Computed values

SeO2 [P212121], Sb_Se center, on 1 of 8 sublattice sites; DFT-LDA; theoretical widest gap near the Fermi level: 2.407 eV; theoretical gap between filled and empty levels: 0.250 eV
In3GaAl3P7 [Imm2]; HISS; theoretical widest gap near the Fermi level: 2.326 eV; theoretical gap between filled and empty levels: 2.326 eV
Bi2OS2 [P4/nmm]; DD-RSH-CAM; theoretical widest gap near the Fermi level: 1.382 eV; theoretical gap between filled and empty levels: 1.382 eV [observed: band gap 0.99 eV (tetragonal layered, CeOBiS2 type, powder, diffuse reflectance)]
15R-ZnS [R3m], Nb_Zn center (site 4 of 5), 6.67% Nb doping; r²SCAN; theoretical widest gap near the Fermi level: 1.262 eV; theoretical gap between filled and empty levels: 0.118 eV [observed: undoped ZnS (zincblende, F-43m): band gap 3.54 eV (300 K, direct)]
Ba2BiTaO6 [R-3]; DFT-LDA; theoretical widest gap near the Fermi level: 2.527 eV; theoretical gap between filled and empty levels: 2.527 eV [observed: Ba2BiTaO6 (R-3): band gap 3.2 eV (film, 40 nm, optical absorption)]
Cd5S4Se [R-3m]; HSE; theoretical widest gap near the Fermi level: 0.699 eV; theoretical gap between filled and empty levels: 0.699 eV
NaRuF6 [R-3]; DD-r2SCANH; theoretical widest gap near the Fermi level: 7.832 eV; theoretical gap between filled and empty levels: 7.832 eV; largest spin moment on one atom: 2.472 μB
In5GaN6 [R3], neutral Vac_In center (site 1 of 3), 24-site supercell; HSE; theoretical widest gap near the Fermi level: 0.518 eV; theoretical gap between filled and empty levels: 0.518 eV; net spin moment of the cell: 3 μB; largest spin moment on one atom: 0.603 μB